Computed values

Within r2SCAN meta-GGA, NaAg3HfS4 (sodium silver hafnium sulfide) (P-43m, No. 215) (+3.38% shear strain between [001] and [110]) (remark: without LO-TO splitting) is found to have a highest zone-center phonon of 368 cm⁻¹. Within r2SCAN meta-GGA, the Zr-Al compound ZrAl3 (Pm-3m, No. 221) (at 12 GPa) (remark: without LO-TO splitting) is found to have a highest zone-center phonon of 386 cm⁻¹. Within PET-MAD-S 1.6 (machine-learned potential), ordered Ge0.8Sn0.2S0.2Se0.8 (R3m, No. 160) (+2.25% uniaxial strain along [1-100]) (remark: without LO-TO splitting) is found to have a highest zone-center phonon of 254 cm⁻¹. GeMoSi (P3212, No. 153) (at 6 GPa) was studied in PET-OMat-S+D3(BJ) (machine-learned potential) (remark: without LO-TO splitting), where its highest zone-center phonon equals 384 cm⁻¹. Within HSE06 hybrid DFT, Cs2AcLaSe4 (cesium actinium lanthanum selenide) (P2/m, No. 10) (remark: without LO-TO splitting) is found to have a highest zone-center phonon of 151 cm⁻¹. Within PET-OMat-S (machine-learned potential), the Mn-Al compound MnAl5 (P-62m, No. 189) (remark: without LO-TO splitting) is found to have a highest zone-center phonon of 415 cm⁻¹. AsCu3Se2Te2 (C2, No. 5) (+3% uniaxial strain along [001], other dimensions held) was studied in r2SCAN meta-GGA (remark: without LO-TO splitting), where its highest zone-center phonon equals 198 cm⁻¹. Within PBEsol+D3(BJ), BaMgOS (P63mc) (remark: without LO-TO splitting) is found to have a highest zone-center phonon of 651 cm⁻¹. tetradymite-type Bi2SeTe2 (+1.5% uniaxial strain along [1-100]) was studied in GFN1-xTB (tight binding) (remark: without LO-TO splitting), where its highest zone-center phonon equals 177 cm⁻¹. In the lab, unstrained Bi2SeTe2 (R-3m) shows a highest zone-centre phonon of 157.7 cm⁻¹ (8 K, Raman scattering). Within HSE06 hybrid DFT, SrW2O6 (strontium tungsten oxide) (C2/m, No. 12) (-1.5% biaxial strain in the (001) plane, other dimensions held) (remark: without LO-TO splitting) is found to have a highest zone-center phonon of 810 cm⁻¹. Within GGA-PBEsol, arsenopyrite-type RuSSb (remark: without LO-TO splitting) is found to have a highest zone-center phonon of 425 cm⁻¹. the Fe-Cu-Al compound Fe2CuAl3 (P4/mmm, No. 123) (-1.5% uniaxial strain along [110]) was studied in PET-OMat-S (machine-learned potential) (remark: without LO-TO splitting), where its highest zone-center phonon equals 348 cm⁻¹. Within r2SCAN meta-GGA, A15 AuV3 (remark: without LO-TO splitting) is found to have a highest zone-center phonon of 241 cm⁻¹. Within GFN1-xTB (tight binding), 4H-Ge (P63/mmc) (-1.6% uniaxial strain along [11-20]) (remark: without LO-TO splitting) is found to have a highest zone-center phonon of 235 cm⁻¹. When Ge (Fd-3m) is measured, the highest zone-centre phonon is 300 cm⁻¹ (at room temperature, by Raman spectroscopy, on intrinsic Ge). Within r2SCAN meta-GGA, ordered Cd0.25Zn0.75O (P-4m2, No. 115) (remark: without LO-TO splitting) is found to have a highest zone-center phonon of 539 cm⁻¹. the Co-Pd compound Co5Pd (P-3m1, No. 164) (at 10 GPa) was studied in GGA-PBEsol (remark: without LO-TO splitting), where its highest zone-center phonon equals 307 cm⁻¹.